According to r2SCAN, orthorhombic Mg$_5$GaAl$_2$ (Cmcm) has a principal component of the electric field gradient at the gallium site of 4.84 ×10²¹ V/m², an EFG asymmetry (Ga) of 0.05, an unsigned quadrupole coupling constant (QCC) of Ga of 20.0 MHz, a highest-frequency Ga NQR line of 10.0 MHz, a principal component of the electric field gradient at the aluminum site of 1.04 ×10²¹ V/m² and an EFG asymmetry (Al) of 0.27. At the r2SCAN+rVV10 level, Bi2S3 (C2/m) shows an effective mass of electrons of 0.38 m_e. Experimentally, Bi2S3 (Pnma) has an electron mass of 0.76 m_e (polycrystal, 3.4e+19 carriers per cm³, 295 K). According to r2SCAN, trigonal Ba$_3$Sc$_2$PuO$_9$ (P-3m1) has a calculated bandgap energy of 0.71 eV. According to r2SCAN, orthorhombic LaGdNi$_4$In$_2$ (Pmm2) has a principal component of the electric field gradient at the lanthanum site of -3.81 ×10²¹ V/m², an EFG asymmetry (La) of 0.04, an unsigned quadrupole coupling constant (QCC) of La of 19.0 MHz, a highest-frequency La NQR line of 4.06 MHz, a principal component of the electric field gradient at the gadolinium site of 5.54 ×10²¹ V/m² and an EFG asymmetry (Gd) of 0.19. At the r2SCAN level, tetragonal BaRu$_2$Ga$_2$C (P4/mmm) (remark: metallic, and in good metals electrons carry most of the heat) shows a B/G ratio of 1.31, a longitudinal wave velocity of 5.26 km s⁻¹, a transverse elastic wave velocity v$_t$ of 3.23 km s⁻¹, an average sound velocity of 3.57 km s⁻¹, a θ$_{Debye}$ of 410 K and a theoretical minimum κ$_L$ of 0.97 W/m·K. According to r2SCAN, orthorhombic Pd$_8$Zn$_2$As (Immm) has a Pd 4d projected DOS at the Fermi level (states/eV per Pd atom) of 0.26, a Zn 3d projected DOS at the Fermi level (states/eV per Zn atom) of 0.008, an As 4s projected DOS at the Fermi level (states/eV per As atom) of 0.049 and an As 4p projected DOS at the Fermi level (states/eV per As atom) of 0.46. According to r2SCAN, orthorhombic Ag$_2$CuF$_4$ (Cmmm) has a m$_h$* along c of 2.6 m_e. At the r2SCAN level, orthorhombic HfGa$_3$Al$_2$ (Cmmm) shows a N(E$_F$) of 0.40 per eV per atom. According to r2SCAN+rVV10, TaIrTe4 (Cm) (remark: metallic, and in good metals electrons carry most of the heat) has a B/G ratio of 2.04, a longitudinal wave velocity of 2.66 km s⁻¹, a transverse elastic wave velocity v$_t$ of 1.45 km s⁻¹, an average sound velocity of 1.61 km s⁻¹, a θ$_{Debye}$ of 160 K and a theoretical minimum κ$_L$ of 0.34 W/m·K. According to r2SCAN+rVV10, orthorhombic K$_2$AuBi (Cmcm) has a hull distance of 0.0 meV/atom, a cohesive energy E$_c$ of 2.54 eV/atom, a calculated density of 5.87 g/cm³ and a formation energy E$_f$ calculated with spin–orbit coupling (SOC) of -0.466 eV/atom. According to r2SCAN, tetragonal YPaV$_2$O$_8$ (I-4m2) has a Curie transition temperature of 17 K, a mean-field transition temperature T$_{MF}$ of 23 K, a θ$_{CW}$ of 23 K, a magnon bandwidth of 10 meV, a magnon stiffness of 27 meV Å² and a micromagnetic exchange constant of 0.14 pJ/m. At the r2SCAN+rVV10 level, Rb5Te2I2 (Cmce) shows a ⟨V$_{Bader}$⟩(Rb) of 30.6 Å³, a ⟨V$_{Bader}$⟩(Te) of 58.7 Å³ and a ⟨V$_{Bader}$⟩(I) of 63.1 Å³. At the r2SCAN+rVV10 level, orthorhombic Sr$_2$MgAs$_2$ (Cmc2$_1$) shows a shear modulus of 28.3 GPa, an E of 70.0 GPa, a Poisson's ratio (μ) of 0.24, a calculated density of 4.07 g/cm³, a modulus of hydrostatic compression of 43.5 GPa and an A$_U$ of 0.43. According to r2SCAN, tetragonal Nb$_2$Rh$_9$Zn (P4/mmm) has a worst-axis resistivity scaling figure of merit ρ$_0$ × λ of 15.6 ×10⁻¹⁶ Ω m². At the r2SCAN level, tetragonal Ni$_5$RhZn$_4$ (P4/mmm) shows a N(E$_F$) of 0.44 per eV per atom. According to r2SCAN, orthorhombic Sr$_3$Al$_2$Sn$_3$ (Cmcm) has a d$_{NN}$(Al–Sn) of 2.81 Å, a d$_{NN}$(Sr–Sn) of 3.25 Å and a d$_{NN}$(Sr–Al) of 3.40 Å.